Simulation summary

IrTeF₇ (space group P2/c) / r2SCAN+rVV10 / formation energy from the elements: -1.84 eV/atom
phosphorus pentabromide (space group Pmmn) / r2SCAN+rVV10 / net spin moment: 0.00 Bohr magnetons per atom
Mg3N2 (space group P-3m1) / r2SCAN / crystal density: 2.93 g/cm^3 / E_coh: 3.73 eV/atom [measured: Mg3N2 (Ia-3): density 2.72 g/cm³ (X-ray density), cohesive energy 439.58 kcal/mol (0 K)]
Pa₂CrSi₂ (space group Immm) / PET-OMat, harmonic, on a structure that the potential relaxed and DFT didn't / frequency of the softest zone-centre optic mode with a machine-learning interatomic potential (negative when imaginary): 103 cm^-1 / ML-potential frequency of the top Gamma-point phonon excluding the LO shift: 418 cm^-1 / lowest cell-doubling zone-boundary phonon frequency (MLIP, imaginary modes shown as negative): 63 cm^-1 / most negative phonon frequency (MLIP, 0 if no imaginary modes): 0 cm^-1 / highest phonon wavenumber calculated with a machine-learning force field: 423 cm^-1 / average phonon frequency from a machine-learning interatomic potential: 205 cm^-1
MnCoGe2 (space group C2/m) / r2SCAN / formation energy from the elements: -0.07 eV/atom
Ba₂LuO₅ (space group P-1) / the learned potential PET-MAD, at its own relaxed structure and not DFT's / equilibrium volume predicted by a machine-learned interatomic potential: 16.29 Å³ per atom / MLIP formation energy (MLIP-relaxed structures): -2.662 eV/atom / energy relative to competing phases from a machine-learning potential at its own optimized geometries: 98 meV/atom
Sr4Sb2O9 (space group P321) / r2SCAN / crystal density: 5.33 g/cm^3 / E_compound − E_competing phases: 12 meV/atom / E_coh: 5.05 eV/atom
Li₂Pb₂S₃ (1 1 -2) surface (space group C2/m) / r2SCAN / E_surf: 0.33 J m⁻²
KAgMnTe2 (space group P4/nmm), (105) surface / r2SCAN+rVV10 / work function Φ: 3.61 eV
Ti₂NiGe₂ (space group Immm) / r2SCAN / net spin moment: 0.00 Bohr magnetons per atom
MnHfO₃ (space group R-3) / r2SCANh / formation energy from the elements: -3.07 eV/atom
La2MnGa10 (space group I4/mmm) / r2SCAN (remark: the magnetic order is undecided) / maximum on-site magnetic moment: 3.09 μB / μ_0M_s: 0.13 T / unsigned degree of spin polarisation at E_F: 36 % / magnetic energy difference ΔE = E_other − E_FM (lowest-energy other order): 3.9 meV per magnetic atom
Nb₂Mn₃Al (space group P6₃/mmc) / r2SCAN / bulk modulus B: 113 GPa
manganese orthotitanate spinel (space group Fd-3m) / r2SCAN+U / bulk modulus B: 163 GPa
Ta₃N₂ (space group R-3c) / r2SCAN / crystal density: 15.45 g/cm^3 / E_compound − E_competing phases: 101 meV/atom / E_coh: 7.75 eV/atom / total DOS at the Fermi energy: 0.45 per eV per atom
Sc₂Ge₅ (space group Cmcm) / r2SCAN / formation energy from the elements: -0.40 eV/atom
GaVO2 (space group R-3m) / r2SCAN / net spin moment: 0.00 Bohr magnetons per atom
YTh₂MnC₃ (space group P4/mmm) / r2SCAN (remark: the magnetic order is undecided) / net spin moment: 0.00 Bohr magnetons per atom
K4SrCr3O12 (space group P-3) / HSE06 / formation energy from the elements: -1.96 eV/atom
gadolinium pyrosilicate (space group P2₁/c) / r2SCAN / modulus of rigidity (G): 54 GPa / tensile modulus: 139 GPa
Li₁₅Mn₄O(PO₄)₃P₄ (space group P-42m) / HSE06 / maximum on-site magnetic moment: 4.15 μB / μ_0M_s: 0.00 T / magnetic energy difference ΔE = E_other − E_FM (lowest-energy other order): -388 meV per magnetic atom
ZrRu2O6 (space group Pnnm) / r2SCAN / V/N: 11.4 Å³ per atom
Co₃O₂(TeO₃) (space group P-1) / r2SCAN+U+rVV10 / net spin moment: 0.08 Bohr magnetons per atom
bismuth (space group I-43d) / r2SCAN+rVV10 / V/N: 33.9 Å³ per atom [measured: Bi (R-3m): volume 34.99 Å³/atom (4 K, diffraction)]